DFT results

Al3P2As (#119) by LDA -> formation energy -0.55 eV/atom
CSn5 (#44), under 2 GPa pressure by PBEsol -> density of states within about 0.2 eV of the Fermi level 0.160 states/eV per atom
W2AlN (P63/mmc) by PET-OMat-S (machine-learned potential) -> shear modulus (Hill average) 110.8 GPa, Young's modulus (Hill average) 288.4 GPa, elastic constant C11 400.1 GPa, elastic constant C12 223.8 GPa, elastic constant C13 116.4 GPa, elastic constant C33 470.0 GPa
Pd3Cu3Sn2 (#166), under 16 GPa pressure by r2SCAN -> lattice constant a 4.253 Å, lattice constant c 21.18 Å, density 11.22 g/cm³, mean distance to the nearest neighbour 2.569 Å, shortest distance from Pd to its first shell of neighbours 2.584 Å, longest distance from Pd to its first shell of neighbours 3.013 Å
ideal β-cristobalite germanium dioxide (#227) by PBEsol -> volume 20.9 Å³/atom; vs measured: GeO2 (P42/mnm): volume = 9.20 Å³/atom (diffraction)
ordered AlAs0.4Sb0.6 (#119), +1.5% biaxial (001) strain at constant perpendicular cell length by PBE+D3(BJ) -> lowest optical phonon at the zone centre (negative if imaginary) 55.78 cm⁻¹
InAg3O2 (#67), under 6 GPa pressure by PBEsol -> density of states within about 0.4 eV of the Fermi level 0.204 states/eV per atom
TiNbAl4 (#22) by PET-OMat-S (machine-learned potential) -> lowest optical phonon at the zone centre (negative if imaginary) -61.09 cm⁻¹
LuIn3 (#221), at the lattice parameters of LaIn3 by PET-OMAD-S (machine-learned potential) -> shear modulus (Hill average) 12.62 GPa, Young's modulus (Hill average) 33.87 GPa, elastic constant C11 51.00 GPa, elastic constant C12 27.94 GPa, elastic constant C44 13.41 GPa, Poisson's ratio (Hill average) 0.342
boron phosphide, 2D form by HSE06@PBE -> theoretical smallest direct gap 1.374 eV
Li2ZrWO6 (#146) by PET-OMat-S+D3(BJ) (machine-learned potential) -> shear modulus (Hill average) 77.39 GPa, Young's modulus (Hill average) 191.8 GPa, elastic constant C11 215.8 GPa, elastic constant C12 52.55 GPa, elastic constant C13 84.62 GPa, elastic constant C33 234.5 GPa
ordered Mg0.25Zn0.75Se (#6) by PBE -> theoretical band gap 1.51 eV